| formula | symmetry | system | experimental value | functional | remark | result |
|---|---|---|---|---|---|---|
| Cu7 In1 O4 | C2/m, monoclinic | +0.75% biaxial strain in the (001) plane | - | MACE-MPA-0 (machine-learned potential) | - | volume 14 Å³ per atom |
| Al1 P2 Sc1 | P3m1, trigonal | at 1 GPa | - | DFT-PBE | - | lowest optical phonon at the zone centre (negative if imaginary) 71.32 cm⁻¹; mean electronic relative permittivity 8.805; long-wavelength refractive index (mean over directions) 2.967 |
| B1 In1 Sb2 | R3, rhombohedral | - | - | r2SCAN+D3(BJ) | - | density of states within about 0.4 eV of the Fermi level 0.393 states/eV per atom |
| Ca1 O3 Ti1 | Amm2, orthorhombic | - | - | SCAN | - | hole mass (harmonic mean over directions) 1.281 m_e |
| Al3 Cu1 Pt1 Rh1 | Pmmm, orthorhombic | - | - | PET-OMAD-S (machine-learned potential) | - | energy of formation -0.5 eV per atom |
| CrVAs2 | P-3m1 | - | - | DFT-PBEsol | - | density of states within about 0.2 eV of the Fermi level 0.712 states/eV per atom; mean Fermi velocity 2.517 10⁵ m/s; spin polarisation near the Fermi level 2.27 %; largest spin moment on one atom 2.284 μB |
| 8H-ZnS | - | +4.5% uniaxial strain along [0001] | unstrained ZnS (F-43m): refractive index 2.26 (infrared ATR crystal); unstrained ZnS (ZnS type): electronic permittivity 5.07 | DFT-PBE | - | lowest optical phonon at the zone centre (negative if imaginary) 32.98 cm⁻¹; mean electronic relative permittivity 5.999; long-wavelength refractive index (mean over directions) 2.449 |
| In1 P1 | - | - | highest zone-centre phonon 306.9 cm⁻¹ (zinc blende (B3), confocal micro-Raman) | revPBE | without LO-TO splitting | top optical phonon 278 cm⁻¹ |
| wurtzite SiC | - | +2% biaxial strain in the (0001) plane | unstrained SiC (P63mc): volume 10.34 Å³/atom (diffraction) | GFN1-xTB (tight binding) | - | volume 12 Å³ per atom |
| Pb2SSe | R-3m | - | - | DFT-PBEsol | - | lattice constant a 4.245 Å; lattice constant c 20.79 Å; density 8.068 g/cm³; mean distance to the nearest neighbour 2.982 Å |
| Br1 Rb1 | F-43m, cubic | - | Br1 Rb1 (Fm-3m): density 3.35 g/cm³ (single crystal, 300 K) | DFT-PBEsol | - | density 2.458 g/cm³; mean distance to the nearest neighbour 3.311 Å; lattice constant a 7.645 Å; shortest distance from Rb to another atom 3.311 Å |
| Mo1 S8 Ta4 | P-3m1, trigonal | +1.5% uniaxial strain along [0001] | - | PBE+D3(BJ) | - | volume 17 Å³ per atom |